At the DFT (LDA) level, a neutral Ca vacancy in Rb4CaBr6 (R-3c) (44-atom cell) shows a calculated widest gap near the Fermi level of 3.932 eV and a calculated gap between filled and empty levels of 0.000 eV.
At the r²SCAN+SOC level, the (100) surface plane of Pd₂Nb₅ (I4/mmm) (film 4.9 angstroms in thickness) shows a density of states within about 0.2 eV of the Fermi level of 0.832 states/eV per atom.
At the vdW-DF-cx level, RhBiSe (P213) shows a calculated smallest direct gap of 0.710 eV.
At the DFT (r2SCAN) level, the neutral Krᵢ defect in InLiFr₂Cl₆ (Fm-3m) (40-atom simulation cell) shows a largest shift of a host atom of 0.597 Å.
At the optB88-vdW level, cubic barium stannate (Pm-3m) shows a bulk modulus of 125 GPa. In the lab, BaSnO3 (Pm-3m) shows a bulk modulus of 146 GPa (cubic, ceramic).
According to DFT (r2SCAN), Ni₂Zn₁₀Ag₁₅Au₆ (C2/m) (pair arrangement: intermediate) (remark: doubtful) has an interaction energy of the pair (negative for attraction) of 0.049 eV.
At the DFT (r2SCAN) level, Sc4MoAl3 (I4/mmm) shows a density of states within about 0.4 eV of the Fermi level of 0.590 states/eV per atom.
At the DFT (r2SCAN) level, the (11-20) surface plane of Rh₇Ir₂ (P-31m) (film 7.0 angstroms in thickness) shows a mean distance to the nearest neighbour of 2.603 Å, a distance between the film's outermost nuclei of 5.865 Å and a shortest distance between two atoms of 2.583 Å.
At the DFT (PBEsol) level, the (100) surface plane of HgCd₄SSe₄ (Imm2) (film 4.3 angstroms in thickness) shows a surface energy of 0.27 J/m2.
At the r²SCAN-L level, the W(Bi) defect in bismuth orthosilicate (I-43d) (1 out of 8) shows a net spin moment of the cell of 3 μB and a largest spin moment on one atom of 2.251 μB.
According to DFT (r2SCAN), the (110) surface plane of AlZnPdTi (F-43m) (film 8.7 angstroms in thickness) has a mean distance to the nearest neighbour of 2.591 Å, a distance between the film's outermost nuclei of 7.468 Å and a shortest distance between two atoms of 2.494 Å.
At the DFT (r2SCAN) level, BaBiS2F (P4/nmm) shows a mean electron mass of 0.20 m_e.
At the DFT (r2SCAN) level, CoNi5PdSb (I212121) shows a net moment of 0.57 μB/atom.
According to SOGGA, the (001) surface plane of In₃Ag₂Au₅ (C2/c) (film 10.3 angstroms in thickness) (remark: doubtful: it includes the strain energy of another functional's geometry) has a surface energy of 1.00 J/m2.
According to HISS+SOC, Pd₂BaP₄ (I4/mmm) has a volume of 19.7 Å³/atom.
At the DFT (r2SCAN) level, the Cd(Na) defect (site 1 of 2) in Na₂KSbCl₆ (R3) (1 out of 8) shows a net spin moment of the cell of 0.998 μB and a largest spin moment on one atom of 0.128 μB.
At the DFT (PBEsol) level, Al₅Co₂Rh₃ (P2/m) shows an energy of formation of -0.89 eV/atom.
At the PET-OMAD-S (machine-learned potential) level, Bi₂Ni₂Sr₃BaO₁₂ (P-4m2) (remark: doubtful: the cell and its end members may not have kept one structure) shows an energy of mixing from Ba2NiBiO6 and Sr2NiBiO6 in the Fm-3m structure of 1.325 meV/atom.
According to r²SCAN+SOC, the (11-20) surface plane of TaZr₃C₂N₂ (R-3m) (film 4.8 angstroms in thickness) (remark: doubtful: it includes the strain energy of another functional's geometry) has a surface energy of 3.29 J/m2.
At the DFT (PBEsol) level, Pt₄La₃Ge₂ (C2/m) shows a density of states within about 0.4 eV of the Fermi level of 0.674 states/eV per atom.
At the MACE-MPA-0 (machine-learned potential) level, the neutral Ta(Fe) defect in FeTaTi₂ (P4/mmm) (32-atom cell, μi = μi(pure element)) shows a defect formation energy of 1.78 eV.
At the PET-OMat-S+D3(BJ) (machine-learned potential) level, Cs4Na2Li2Te3Se (Fmm2) shows a volume of 35.2 Å³/atom.
According to DFT (LDA), the (001) surface of MgScPt (Pnma) (8.3 Å film) (remark: doubtful: it includes the strain energy of another functional's geometry) has a surface energy of 1.36 J/m2.
According to DFT (PBEsol), HgCu₂Rh₃Mg₁₅ (C2/m) has an energy of formation of -0.15 eV/atom.
According to DFT (PBEsol), Zr substituting for Sc in ScRh2Pt (P4/mmm) (1 in 8) has a substitution energy of -0.35 eV.
According to DFT (PBEsol), GaPdSc (P-6m2) has a lowest optical phonon at the zone centre (negative if imaginary) of 100.7 cm⁻¹.
At the r²SCAN+rVV10 level, the W(Ti) defect in RhTiAs (P31m) (1 out of 9) (remark: doubtful: it includes the strain energy of another functional's geometry) shows a substitution energy of 2.72 eV.
At the SCAN+rVV10 level, the (100) surface of BaGaAl (P4/nmm) (4.4 Å film) shows an ionization energy of 2.81 eV.
According to hybrid DFT (HSE06), a film with its surfaces parallel to the (100) planes of AlMoSb (approximately 9 Å thick, with Tl on the outermost Al sites) has a density of states within about 0.2 eV of the Fermi level of 0.310 states/eV per atom.
According to DFT (r2SCAN), the Ta(Ge) defect in germanium (P-3m1) (1 out of 36) (remark: doubtful) has a substitution energy of 2.79 eV.
According to rVV10, titanium disulfide (C2/m) has a volume of 19.9 Å³/atom. Experiment gives TiS2 (P-3m1) a volume of 19.14 Å³/atom (diffraction).
At the DFT (r2SCAN) level, the Pt(Sn) defect in stannite silver zinc tin sulfide (1 out of 4) shows a lattice constant a of 5.521 Å, a lattice constant c of 11.75 Å, a mean distance from the doped site to its 4 nearest neighbours of 2.299 Å and a change in volume per atom of -2.354 %.